diffusion Monte Carlo on cohesion (with LDA's fixed nodes) gives strontium iodide (SrI$_2$) (space group Pnma) a cohesive energy by diffusion Monte Carlo of 3.45 eV per atom. Measurements on SrI2 (Pbca) find a cohesive energy of 3.23 eV per atom (heats of formation).
DFT (r2SCAN) gives CaMn$_2$ (space group P6$_3$/mmc) a formation energy of 0.08 eV/atom.
DFT (r2SCAN) gives SrAg$_2$Sn$_2$ (space group I4/mmm) a formation energy of -0.38 eV/atom.
hybrid DFT (HSE06) gives manganese hexafluorosilicate (MnSiF$_6$) (space group R$\bar{3}$) a calculated band gap of 6.87 eV.
DFT (r2SCAN) predicts that trirutile Cr$_2$WO$_6$ has a bulk modulus of 233 GPa.
r²SCAN+U gives CaMn$_3$O$_6$ (space group R3) a formation energy of -2.25 eV/atom.
DFT (r2SCAN) gives Zr4PtSi4 (space group Amm2) a density of 7.19 g/cm³, an energy above competing phases of 10 meV/atom, a cohesive energy of 6.29 eV/atom and a states at Fermi level of 0.52 per eV per atom.
r²SCAN+rVV10 predicts that Ho2S3 (space group C2/m) has a density of 5.68 g/cm³. In experiments on Ho2S3 (monoclinic, P21/m), the density is 5.92 g/cm³.
r²SCAN+rVV10 gives Pb$_2$PdBr$_6$ (space group P2$_1$/c) a density of 6.35 g/cm³, an energy above competing phases of 1 meV/atom and a cohesive energy of 3.01 eV/atom.
DFT (PBE) predicts that TiTa$_4$SiC$_4$ (space group P6$_3$mc) has a volume of 12.1 Å³/atom.
r²SCAN+rVV10 gives CsRuCl$_6$ (space group R$\bar{3}$) a largest atomic moment of 1.74 μB, a magnetisation of 0.00 T and a lead of parallel spins over the best other order of -29 meV per magnetic atom.
r²SCAN0 predicts that CsAl$_2$F$_7$ (space group P2/m) has a calculated band gap of 10.54 eV.
DFT (r2SCAN) gives MnNiAs (space group R3m) a largest atomic moment of 3.88 μB, a magnetisation of 1.10 T, a size of the spin polarisation at Fermi level of 61 % and a lead of parallel spins over the best other order of 31 meV per magnetic atom.
DFT (r2SCAN) predicts that RbCuF3 (space group Pm-3m) has a volume of 13.5 Å³/atom.
DFT (PBE) predicts that OsBe$_2$ (space group P6$_3$/mmc) has a magnetic moment of 0.00 μB/atom.
r²SCAN+U+rVV10 gives Fe$_2$TcO$_3$Cl$_4$ (space group Immm) a formation energy of -1.32 eV/atom.
r²SCAN+U predicts that K2NiF6 (space group Fm-3m) has a density of 3.21 g/cm³ and an energy above competing phases of -106 meV/atom.
r²SCAN+rVV10 gives thallium(III) phosphate (TlPO$_4$) (space group Cmcm) a bulk modulus of 77 GPa.
DFT (r2SCAN) gives Mn$_2$FeCl$_6$ (space group Pnnm) a volume of 21.6 Å³/atom.
DFT (r2SCAN) gives Sr2LuSbO6 (space group I4/m) a density of 6.86 g/cm³, an energy above competing phases of 8 meV/atom and a cohesive energy of 5.69 eV/atom. As measured, Sr2LuSbO6 (cubic, Fm-3m) has a density of 6.9 g/cm³.
r²SCAN+U predicts that ZnFe4GaO8 (space group R3m) has a magnetic moment of 0.00 μB/atom.
DFT (r2SCAN) gives FeNiAs2 (space group Pmc21) (no spin) a shear modulus of 80 GPa and a Young's modulus of 205 GPa.
DFT (r2SCAN) gives EuTcB$_4$ (space group Cmmm) a bulk modulus of 200 GPa.
an optimally tuned hybrid with spin-orbit coupling gives dolomite-type SrMg(CO$_3$)$_2$ a calculated band gap of 9.25 eV.
DFT (r2SCAN) gives B1 cesium iodide an electronic permittivity by r2SCAN of 2.69. When CsI (Pm-3m) is measured, the electronic permittivity is 3.02 (290 K).
r²SCAN+rVV10 gives Ni3TeO6-type Mn$_2$ScSbO$_6$ a volume of 11.4 Å³/atom.
hybrid DFT (HSE06) predicts that KAlF$_3$ (space group Fm$\bar{3}$m) has a calculated band gap of 4.29 eV.
DFT (r2SCAN) gives NaSrFe$_2$O$_6$ (space group P4/mmm) a density of 4.96 g/cm³, a cohesive energy of 4.74 eV/atom and a states at Fermi level of 0.261 per eV per atom.
DFT (PBE) predicts that potassium tellurite (K$_2$TeO$_3$) (space group P$\bar{3}$) has a density of 3.29 g/cm³, an energy above competing phases of -125 meV/atom and a cohesive energy of 3.75 eV/atom.
r²SCAN+U predicts that CoO (space group P42/mnm) has a largest atomic moment of 2.45 μB, a magnetisation of 0.00 T and a lead of parallel spins over the best other order of -52 meV per magnetic atom. Experiment gives CoO (NaCl type) an ordered moment of 3.8 μB (for Co, low temperature, type 2 structure, moment 11.5 deg from [001], neutron diffraction).
DFT (r2SCAN) gives RbPb$_2$Br$_5$ (space group I4/mcm) a bulk modulus of 16 GPa.
DFT (PBE) predicts that lead palladium oxide (PbPdO$_2$) (space group Imma) (ISPIN = 1) has a volume of 15.8 Å³/atom. Measurements on PbPdO2 (Imma) find a volume of 15.05 Å³/atom (diffraction).